Computed values

NiMo (space group P4/mmm) was studied in DFT-PBE, where its cell volume per atom equals 13.2 Å^3/atom.

A sheet of SnSc2Te4 was studied in DFT-PBEsol, where its electron affinity χ equals 4.59 eV.

KLaSn2O6 (space group Fm-3m) was studied in r2SCAN+rVV10 (remark: doubtful: it includes the strain energy of another functional's geometry), where its energy per atom referenced to the P4/mmm structure equals 87.05 meV atom⁻¹.

Within DFT-PBEsol, zinc monoxide (ZnO) (space group P63/mmc) (remark: doubtful: it includes the strain energy of another functional's geometry) is found to have a relative energy vs. the wurtzite polymorph of 273.5 meV atom⁻¹.

Ta2S5 (space group Pmmn) was studied in DFT-PBEsol (remark: doubtful), where its directional harmonic mean hole mass ⟨1/mh*⟩⁻¹ equals 1.364 m0.

α-gallia (uniaxial [0001] strain of -2%) was studied in AM05, where its directional harmonic mean hole mass ⟨1/mh*⟩⁻¹ equals 1.467 m0.

titanium (Ti) (space group Fm-3m) was studied in DFT-PBE, where its N(E) within ~0.2 eV of EF equals 1.723 states/eV per atom, its ⟨vF⟩ equals 3.428 10⁵ m/s, its Hill-averaged shear modulus GH equals 36.04 GPa, its polycrystalline Young's modulus (Hill) equals 97.53 GPa, its elastic stiffness c11 equals 134.7 GPa and its elastic stiffness c12 equals 98.70 GPa. In the lab, Ti (P63/mmc) shows a Young's modulus of 110 GPa (approximate). In the lab, Ti (hexagonal, P63/mmc) shows a shear modulus of 44 GPa.

Within MACE-MPA-0 (machine-learned potential), InNa7O4 (space group P2/m) (remark: doubtful: it relaxed to a cell whose proportions differ from the given one's by over 8%) is found to have a cell volume per atom of 21.4 Å^3/atom.

Within PET-OMat-S (machine-learned potential), Hf2VTiN4 (space group Cmmm) is found to have a Hill-averaged shear modulus GH of 132.9 GPa, a polycrystalline Young's modulus (Hill) of 337.8 GPa, a Voigt-Reuss-Hill Poisson ratio ν_VRH of 0.271, an aggregate compressional wave velocity VP of 6.514 km s⁻¹, a transverse sound velocity vt of the polycrystalline aggregate of 3.650 km s⁻¹ and a θD^el of 549.7 K.

ordered GaP0.5As0.5 (space group P3m1) was studied in r2SCAN+D3(BJ), where its directional harmonic mean hole mass ⟨1/mh*⟩⁻¹ equals 0.189 m0.

Si2CGe (space group R3m) was studied in DFT-PBE, where its density of states at the Fermi energy equals 0.229 states/eV per atom and its ⟨vF⟩ equals 8.199 10⁵ m/s.

Within r2SCAN+D3(BJ), ordered AlSe0.5S0.5 (space group R3m) (ordering with R3m symmetry, 0% of pairs unlike) (remark: doubtful: it includes the strain energy of another functional's geometry) is found to have an energy measured from that of the R3m ordering with an unlike-pair fraction of 33% of -0.142 meV atom⁻¹.

A sheet of WTe2 was studied in DFT-PBEsol, where its N(E) within ~0.2 eV of EF equals 0.168 states/eV per atom.

Within DFT-r2SCAN, TiCoNiSi6 (space group P3m1) (+1% uniaxial strain along [1-100]) is found to have a computed VBM–CBM gap of 0.00 eV.

InGaS2 (space group R3m) was studied in PET-MAD-S 1.6+D3(BJ) (machine-learned potential), where its frequency of the lowest Γ-point optical mode (negative values denote imaginary frequencies) equals 57.66 cm⁻¹.

Within PBE+D3(BJ), aurous bromide (AuBr) (space group P42/ncm) (biaxial ε∥ = +0.8%, (001) plane) is found to have a frequency of the lowest Γ-point optical mode (negative values denote imaginary frequencies) of 21.74 cm⁻¹, a relative permittivity εr (electronic contribution, averaged over directions) of 6.195 and a directionally averaged long-wavelength refractive index of 2.489.

Within PET-OMat-S (machine-learned potential), TaMo (space group Pm-3m) is found to have a cell volume per atom of 16.8 Å^3/atom.

Pt4Pd3NiSi8 (space group Pm) was studied in DFT-PBEsol, where its E_form equals -0.68 eV atom⁻¹.

A two-dimensional (2D) nanosheet of cadmium dibromide (CdBr2) was studied in DFT-PBEsol, where its electron affinity χ equals 3.85 eV.

Within non-SCC DFTB (tight binding), w-boron nitride (biaxial ε∥ = +1.2%, (0001) plane) (remark: without LO-TO splitting) is found to have a highest optical phonon frequency at Γ of 944 cm⁻¹. When unstrained BN (hexagonal, AA' stacking, P63/mmc) is measured, the highest zone-centre phonon is 1367 cm⁻¹ (infrared spectroscopy).

LaAlO3 (space group Imma) (-2% biaxial strain in the (001) plane) was studied in DFT (LDA), where its computed smallest direct gap equals 3.446 eV. When unstrained LaAlO3 (perovskite, R-3c) is measured, the band gap is 5.6 eV.

H2HfMoO6 (space group R-3) was studied in PET-MAD-S 1.6 (machine-learned potential), where its frequency of the lowest Γ-point optical mode (negative values denote imaginary frequencies) equals -1520 cm⁻¹.

ordered WS0.5Se1.5 (space group C2/m) (biaxial ε∥ = +1%, (100) plane) was studied in GFN1-xTB (tight binding), where its computed VBM–CBM gap equals 1.39 eV.

Within DFT-r2SCAN, YNbCoNi (space group Amm2) (at p = 6 GPa) is found to have a unit-cell parameter a of 3.965 Å, a unit cell dimension b of 3.145 Å, a lattice parameter c of 10.15 Å, a density of 7.856 g/cm³, a ⟨dNN⟩ of 2.590 Å and a Ni-site bond length averaged over the 11 nearest neighbours of 2.750 Å.

Within DFT (LDA), SnMgO2 (space group P4/nmm) is found to have a cell volume per atom of 14.2 Å^3/atom.

Y3LuO6 (space group R3) was studied in DFT-PBE (remark: doubtful), where its directional harmonic mean hole mass ⟨1/mh*⟩⁻¹ equals 2.022 m0.

Within DFT-PBE, ScGaO3 (space group R32) (on the lattice of ScAlO3) is found to have a ⟨dNN⟩ of 1.969 Å and a Ga-site bond length averaged over the 6 nearest neighbours of 2.004 Å.

Within DFT-PBEsol, a two-dimensional (2D) nanosheet of tungsten(IV) sulfide (WS2) is found to have an ionization potential of 5.62 eV.

SrPb2V6O18 (space group R3m) was studied in PBE+U, where its maximum spin magnetic moment on a single atom equals 0.000 μ_B.

perovskite potassium trifluoronickelate (space group Pm-3m) (biaxial ε∥ = +1.6%, (001) plane) was studied in CHGNet 0.3.0+D3(BJ) (machine-learned potential) (remark: without LO-TO splitting), where its highest optical phonon frequency at Γ equals 321 cm⁻¹. In experiments on unstrained KNiF3 (Pm-3m), the highest zone-centre phonon is 447.5 cm⁻¹ (infrared reflectivity fit).

Ba3Au2 (space group R-3) (+2% biaxial strain in the (0001) plane, other dimensions held) was studied in DFT-PBEsol (remark: doubtful), where its strain energy Es equals 3.407 meV atom⁻¹.

Within DFT (LDA), TaNbW2Al12 (space group Pmmm) is found to have a N(E) within ~0.4 eV of EF of 0.401 states/eV per atom.